[HSE06+D3] monoclinic Sc2BiSbTe6 (Pm): atomic volume = 31.4 Å^3/atom
[HSE06 hybrid DFT] Sr2Ni2Pd4Sn (C2): atomic volume = 19.2 Å^3/atom
[DFT (PBEsol)] LuAgTe2 (P-3m1): atomic volume = 26.5 Å^3/atom
[DFT (PBEsol)] rhombohedral SrMg2Ag2Sn2 (R-3m): atomic volume = 23.6 Å^3/atom
[r2SCAN+SOC] triclinic Ta5Pd (P-1): atomic volume = 17.5 Å^3/atom
[r2SCAN meta-GGA] monoclinic PtAg2Cu5 (Cm): atomic volume = 13.6 Å^3/atom
[DFT-LDA] hexagonal CoWP2 (P63/mmc): atomic volume = 12.7 Å^3/atom
[DFT (PBEsol)] monoclinic Ca2Li8As3P (Pm): atomic volume = 17.4 Å^3/atom
[r2SCAN meta-GGA] orthorhombic Sr2CdPAs (Cmc21): atomic volume = 28.1 Å^3/atom
[DFT (PBEsol)] SnGe2 (C2/m): atomic volume = 26.6 Å^3/atom
[r2SCAN+D4] orthorhombic gallium arsenide (Cmc21): atomic volume = 22.5 Å^3/atom; vs measured: GaAs (F-43m): volume 22.59 Å³/atom (diffraction)
[r2SCAN meta-GGA] HfCoSi (Pnma): atomic volume = 14.2 Å^3/atom
[MACE-MPA-0 (machine-learned potential)] trigonal Ta2MoCo9 (P-3m1): atomic volume = 12.0 Å^3/atom
[DFT (PBEsol)] tetragonal Ti2NiZn5 (I4/mmm): atomic volume = 13.6 Å^3/atom
[SevenNet-0 (machine-learned potential)] LaU3As4 (Pm-3m): atomic volume = 25.5 Å^3/atom
[DFT (PBEsol)] monoclinic Na2TiNi2S4 (C2/m): atomic volume = 16.3 Å^3/atom
[DFT (PBEsol)] monoclinic ordered In0.5Ga0.5S (P21/m): atomic volume = 26.7 Å^3/atom
[DFT (PBEsol)] Hg2Zn3Se3Te2 (Cm): atomic volume = 26.9 Å^3/atom
[MEAM (force field)] tetragonal Cr2CoNi5 (I4/mmm): atomic volume = 11.1 Å^3/atom
[DFT (PBEsol)] monoclinic WCr5 (C2/m): atomic volume = 12.0 Å^3/atom
[PET-OMAD-S (machine-learned potential)] ZnHg3S2TeSe (Imm2): atomic volume = 26.7 Å^3/atom
[PET-OMAD-S (machine-learned potential)] tetragonal ordered Sn0.5Ge0.5Se2 (P-42c): atomic volume = 28.0 Å^3/atom
[r2SCAN meta-GGA] rhombohedral Hf3Nb3SnSi (R-3): atomic volume = 19.0 Å^3/atom
[PET-MAD-S 1.6+D3(BJ) (machine-learned potential)] monoclinic FrAgSnCl4F2 (C2): atomic volume = 27.3 Å^3/atom